Calculated properties

With SevenNet-0 (machine-learned potential), we obtain for UNi2 [Cmcm] a cell volume per atom of 15 Å³ per atom. Measurements on UNi2 (P63/mmc) find a volume of 14.69 Å³/atom (diffraction).
Calculations on Ag3BiSe4 [C2/m] with DFT (r2SCAN) yield a cell volume per atom of 23 Å³ per atom.
Calculations on Ni2MnFe [Pmm2] with MACE-MPA-0 (machine-learned potential) yield a cell volume per atom of 12 Å³ per atom.
With hybrid DFT (HSE06), we obtain for BeZnGe2N4 [Ama2] a cell volume per atom of 10 Å³ per atom.
With DFT (r2SCAN), we obtain for Ta7Co [Im-3m] a cell volume per atom of 17 Å³ per atom.
With GAM, we obtain for Ba4PbBr10 [I4/m] a cell volume per atom of 40 Å³ per atom.
With r2SCAN+rVV10, we obtain for ZnWS4 [C2/c] a cell volume per atom of 22 Å³ per atom.
Calculations on L10 TiIr with hybrid DFT (HSE06) yield a cell volume per atom of 15 Å³ per atom. When it is measured, the volume is 14.74 Å³/atom (diffraction).
With HSE03, we obtain for Ta2MoO6 [P-31m] a cell volume per atom of 12 Å³ per atom.
Calculations on Ba3ZrTi2O9 [Amm2] (at 12 GPa) with DFT (PBEsol) yield a cell volume per atom of 12 Å³ per atom.
With DFT (PBEsol), we obtain for manganese diphosphide (MnP2) [P6/mmm] (remark: not the ground state) a cell volume per atom of 13 Å³ per atom.
Calculations on C4H15B11Br6Pb [P-1] with r2SCAN+rVV10 yield a cell volume per atom of 14 Å³ per atom.
Calculations on C4H6S2 [Fdd2] with PBEsol+D3(BJ) (remark: doubtful: it relaxed to a cell whose proportions differ from the given one's by over 8%) yield a cell volume per atom of 11 Å³ per atom.
Calculations on PtCu3Al6 [P3m1] (-1.2% biaxial strain in the (0001) plane) with EAM (force field) yield a cell volume per atom of 16 Å³ per atom.